HfNbCN in R3m, +3% uniaxial strain along [1-100] by DFT-PBE → volume 11.8 Å^3/atom
Li$_{2}$N$_{2}$S$_{3}$O$_{3}$ in C2, -1% uniaxial strain along [100] by PBE+D3 → volume 13.7 Å^3/atom
8H-SiC in P63mc, -3% uniaxial strain along [0001] by DFT (LDA) → volume 9.9 Å^3/atom [expt.: unstrained SiC (8-layer polytype, P63mc): volume 10.34 Å³/atom (diffraction)]
ScLiS$_{2}$ in R3m by DFT-PBE → volume 23.4 Å^3/atom
ordered Ge$_{0.5}$Si$_{2.5}$N$_{4}$ in Pm, +2% biaxial strain in the (001) plane by DFT-PBEsol → volume 11.0 Å^3/atom
Ni$_{2}$CoSi$_{6}$ in P$\bar{3}$m1 by DFT-PBE → volume 13.1 Å^3/atom
W3MoS8 in Imm2, +1.6% biaxial strain in the (010) plane by PBE+D3(BJ) → volume 17.8 Å^3/atom
GeSb$_{2}$Se$_{4}$ in I$\bar{4}$m2, at 8 GPa by PET-OMAD-S (machine-learned potential) → volume 22.6 Å^3/atom
InSb in P4/mmm, at 0.5 GPa by DFT-PBEsol → volume 27.8 Å^3/atom [expt.: InSb (F-43m) at ambient pressure: volume 34.12 Å³/atom (diffraction)]
PdPtSi$_{2}$ in Pmn2$_{1}$, -1% biaxial strain in the (001) plane by DFT-PBE → volume 15.1 Å^3/atom
V$_{2}$FeO$_{5}$ in Cmcm by PBE+U → volume 11.8 Å^3/atom
ordered Na$_{0.5}$Li$_{0.5}$O$_{2}$ in P2/m by SevenNet-l3i5 (machine-learned potential) → volume 11.2 Å^3/atom
zinc-blende GeC by DFT-r2SCAN → volume 11.9 Å^3/atom
NiCoO$_{4}$ in R$\bar{3}$m by PBE+D3(BJ) → volume 10.2 Å^3/atom
Ta$_{2}$LuYO$_{8}$ in P2, +3% biaxial strain in the (001) plane by MACE-MPA-0 (machine-learned potential) → volume 13.1 Å^3/atom
Zn$_{3}$Zr in P6$_{3}$/mmc by PET-MAD-S 1.6 (machine-learned potential) → volume 15.9 Å^3/atom
ZnCdMg$_{6}$O$_{8}$ in C2/m, +0.75% uniaxial strain along [100] by DFT-PBE → volume 10.2 Å^3/atom
Ge7Si5 in Cm, -1.2% biaxial strain in the (001) plane by GFN1-xTB (tight binding) → volume 23.0 Å^3/atom
Sn$_{2}$NiAuAg$_{4}$ in P$\bar{4}$m2 by DFT-PBEsol → volume 17.3 Å^3/atom
In$_{2}$LuScO$_{6}$ in P$\bar{3}$m1 by DFT-PBE → volume 13.7 Å^3/atom
NiPt$_{8}$Fe$_{7}$ in Cmmm by PET-OMat-S (machine-learned potential) → volume 13.0 Å^3/atom
In4Ga2P3As3 in Cm, +1.5% biaxial strain in the (001) plane by DFT (LDA) → volume 24.8 Å^3/atom
olivine Mg$_{2}$SiO$_{4}$, +0.75% uniaxial strain along [100] by DFT-r2SCAN → volume 10.3 Å^3/atom [expt.: unstrained Mg2SiO4 (Pnma): volume 10.33 Å³/atom (298 K, diffraction)]
TaV2MoSe6 in R3, +1.5% biaxial strain in the (0001) plane by DFT-PBE (remark: doubtful) → volume 20.7 Å^3/atom
Pb$_{2}$NCl in R$\bar{3}$m by optB88-vdW → volume 22.8 Å^3/atom
Ni$_{3}$LuBa$_{2}$O$_{7}$ in Pmmm by PBE+U → volume 13.4 Å^3/atom
MoBaP$_{2}$O$_{8}$ in C2/m, +1.6% biaxial strain in the (001) plane by PET-OMat-S (machine-learned potential) → volume 15.2 Å^3/atom [expt.: unstrained MoBaP2O8 (C2/m): volume 14.06 Å³/atom (diffraction)]
CdI2-type TiTe$_{2}$, -2.4% biaxial strain in the (0001) plane by DFT (LDA) → volume 23.6 Å^3/atom [expt.: unstrained TiTe2 (P-3m1): volume 26.76 Å³/atom (diffraction)]
ordered PtGe$_{0.25}$Si$_{0.75}$ in Pm by PET-OMat-S (machine-learned potential) → volume 15.7 Å^3/atom
2H-WSe$_{2}$, -4.5% biaxial strain in the (0001) plane by r2SCAN+rVV10 → volume 19.3 Å^3/atom [expt.: unstrained WSe2 (P63/mmc): volume 20.15 Å³/atom (diffraction)]
B3AlP4 in Cm by r2SCAN+D3(BJ) → volume 13.6 Å^3/atom
WPb$_{3}$O$_{5}$BrCl in Cmcm, -2% biaxial strain in the (010) plane by DFT-PBE → volume 19.7 Å^3/atom